When rhombohedral ordered VGe₀.₇₅Sn₀.₂₅ [R3m, #160] is calculated with r2SCAN+SOC, the ΔHf is 0.09 eV atom⁻¹.
When rhombohedral ordered AlP₀.₄As₀.₄Sb₀.₂ [R3m, #160] is calculated with evGW@r2SCAN, the calculated direct gap Eg,dir is 1.965 eV.
When monoclinic Na₂CaHfTe₄ [P2/m, #10] (at 2 GPa) is calculated with GGA-PBEsol (remark: doubtful: differences from other cells or methods may come from unequal k-meshes, smearings or other settings), the lowest zone-center optical phonon frequency (negative if imaginary) is 45.91 cm-1.
When Sr2AlTaO6 [Fm-3m] (on the lattice of Ba2AlTaO6) is calculated with DD-r2SCANH, the calculated direct gap Eg,dir is 6.146 eV.
We ran r²SCAN on tetragonal TiCu₂Co₂ [I4/mmm, #139] and found that its lowest zone-center optical phonon frequency (negative if imaginary) is 154.7 cm-1.
We ran LDA on monoclinic LaAlTe₂ [Pm, #6] and found that its electron effective mass m* is 0.36 m_0.
We ran r²SCAN on Hg4SSe2Te [P-4m2] and found that its ΔHf is -0.22 eV atom⁻¹.
We ran LDA on YGaAl2N4 [Cm] and found that its calculated direct gap Eg,dir is 2.687 eV.
We ran GGA-PBEsol on orthorhombic In₂STe₂ [Imm2, #44] (remark: without LO-TO splitting) and found that its highest-frequency Γ mode without LO–TO splitting is 317 cm-1.
We ran HSE on monoclinic CsAlS₂ [C2/c, #15] and found that its calculated Eg is 4.44 eV.
When zinc-blende indium(III) phosphide [F4̄3m, #216] (strained +2.4% in shear between [110] and [001]) is calculated with r²SCAN, the E_strained − E_unstrained is 2.124 meV atom⁻¹ and the shear stress is 1.101 GPa.
Experiment gives unstrained InS (Pnnm) a volume of 23.29 Å³/atom (diffraction). When orthorhombic InS (indium monosulfide) [Pnnm, #58] ((001) plane strained biaxially by +1%) is calculated with r2SCAN+D3(BJ), the atomic volume is 24.1 Å^3/atom.
When tetragonal HgZrPd [P4/nmm, #129] is calculated with r²SCAN, the DOS near EF (about ±0.2 eV) is 0.474 states/eV per atom.
When antiperovskite Sr₃SnO [Pm3̄m, #221] (biaxially strained by +2.4% in the (001) plane, cell otherwise fixed) is calculated with LDA (remark: without LO-TO splitting), the highest-frequency Γ mode without LO–TO splitting is 266 cm-1.
We ran GGA-PBEsol on InGa4P3Sb2 [R3m] (+3% biaxial strain in the (0001) plane) and found that its atomic volume is 25.6 Å^3/atom.
We ran GGA-PBEsol on rhombohedral Ca₂Rh₃Li [R3̄m, #166] and found that its B0 is 96 GPa.